Computed values

[r2SCAN meta-GGA] monoclinic Co5Pt2 (C2/m, no. 12): density = 13.23 g/cm³, energy above competing phases = 56 meV/atom, cohesive energy = 5.06 eV/atom, states at Fermi level = 0.79 per eV per atom
[r2SCAN meta-GGA] ZrTaC (Pnma): elongation of the equilibrium shape = 1.04, flatness of the equilibrium shape = 1.083, share of the equilibrium shape on its main form of face = 32 %, mean surface energy of the equilibrium shape = 2.48 J/m², formation energy of a 5 nm particle = -0.351 eV per atom, sphericity of the equilibrium shape = 0.95
[DFT (PBEsol)] tetragonal Hf4NiGa (P4/mcc, no. 124), (111)-oriented surface, NSP calculation: surface energy = 2.15 J/m²
[r2SCAN meta-GGA] Tb2Ni2Zn (Immm), (112) surface, no spin: surface energy = 1.28 J/m²
[r2SCAN meta-GGA] zircon-type CaCrO4, (110)-oriented surface, NSP calculation: surface energy = 0.54 J/m²
[DFT (PBEsol)] RuB (P-6m2): shear modulus = 195 GPa, Young's modulus = 489 GPa
[r2SCAN meta-GGA] hexagonal Hf5Sn3B (P6_3/mcm, no. 193): magnetic moment = 0.00 μB per atom
[r2SCAN meta-GGA] LiMgPd2Al2 (P-3m1): energy of the cheapest swap of two unlike atoms = 0.13 eV
[r²SCAN+rVV10] Cs2PdAuBr6 (I4/mmm): density = 5.76 g/cm³, energy above competing phases = 10 meV/atom, cohesive energy = 2.94 eV/atom, states at Fermi level = 0.16 per eV per atom
[r²SCAN+D4] monoclinic HgZn2Se3 (Cc, no. 9): magnetic moment = 0.00 μB per atom
[HSE06 hybrid DFT] tetragonal Ca2MgSi2O7 (P-42_1m, no. 113): theoretical band gap = 6.29 eV; vs measured: optical gap = 7.0 eV (roughly, between 10 K and room temperature, from the excitation spectra of Eu²⁺)
[r²SCAN, against HSE06's band edges] monoclinic Cu2CdGeSeS3 (Cm, no. 8), Al in an interstitial position: defect's donor level, below the conduction-band bottom = 0.24 eV, defect's acceptor level, above the valence-band top = 1.17 eV, defect's deepest level, from the nearer band edge = 0.57 eV
[r2SCAN meta-GGA] cubic GaCr4S8 (F-43m, no. 216): largest atomic moment = 2.64 μB, magnetisation = 0.53 T, size of the spin polarisation at Fermi level = 100 %, lead of parallel spins over the best other order = 15 meV per magnetic atom
[HSE06+D3] monoclinic AgCdAlTe3 (Cm, no. 8): magnetic moment = 0.00 μB per atom
[r2SCAN meta-GGA] ilmenite-type LiAsO3 (R-3, no. 148): electrons' distance to the next band at their edge = 1.96 eV, holes' least distance to the next band, among the states near their edge = 0.00 eV, hole mass in the lightest direction = 3.35 mₑ, hole mass in the heaviest direction = 6.62 mₑ, distance from the holes' edge to the other spin's = 0.00 eV, holes' distance to the next band at their edge = 0.13 eV
[r²SCAN with the RPA's correction] α-Ga2O3, neutral O monovacancy: energy of a vacancy of O with the RPA's correction = 5.32 eV
[r2SCAN meta-GGA] trigonal LaRuSbO6 (P312, no. 149): volume = 13.9 Å³ per atom
[r2SCAN meta-GGA] Cu3NbTe2Se2 (Cmm2): bulk modulus = 37 GPa
[r2SCAN meta-GGA] monoclinic Ti2Ta2C3 (C2/m, no. 12): bulk modulus = 233 GPa
[r2SCAN meta-GGA] rhombohedral DyHfN2 (R-3m, no. 166): volume = 12.8 Å³ per atom
[r2SCAN meta-GGA] tetragonal Pr24Mg7Ti (P4/mmm, no. 123): formation energy = 0.01 eV per atom
[r2SCAN meta-GGA] rhombohedral Mg2Cr3SbS8 (R-3m, no. 166): bulk modulus = 76 GPa
[r2SCAN meta-GGA] tetragonal Sr2MgWO6 (I4/m, no. 87), (110)-oriented surface (remark: with the H2O split): adsorption energy of H2O on a metal or metalloid ion = -1.79 eV
[r2SCAN meta-GGA] SrIn2As2 (P63/mmc): density = 5.44 g/cm³, energy above competing phases = -62 meV/atom, cohesive energy = 3.27 eV/atom
[r²SCAN+rVV10] trigonal Ca2YSe3 (P-3m1, no. 164): magnetic moment = 0.00 μB per atom
[r2SCAN meta-GGA] orthorhombic Pt5Cu2Si (Pbam, no. 55): volume = 14.0 Å³ per atom
[r²SCAN+rVV10] tetragonal ordered In0.5Al0.5Sb (P-4m2, no. 115): density = 5.04 g/cm³, energy above competing phases = 8 meV/atom, cohesive energy = 3.21 eV/atom
[r²SCAN+rVV10] cubic CoZn4 (P2_13, no. 198): density = 8.25 g/cm³, energy above competing phases = 71 meV/atom, cohesive energy = 2.34 eV/atom, states at Fermi level = 0.46 per eV per atom
[r²SCAN+rVV10] tetragonal Sc2S (P4/nmm, no. 129): theoretical band gap = 0.00 eV
[RPBE] Pd6Au2Al (P42/mnm), (301) surface (remark: on (301), next to Al and Pd): barrier to splitting adsorbed O2 in RPBE = 0.13 eV, transition-state energy for splitting O2 in RPBE = -0.51 eV
[r2SCAN meta-GGA] hexagonal GdIrIn (P-62m, no. 189): volume = 21.6 Å³ per atom
[r2SCAN meta-GGA] monoclinic Ag2HgGeS4 (Pc, no. 7), neutral Ag monovacancy, Ag-rich limit: formation energy = 0.94 eV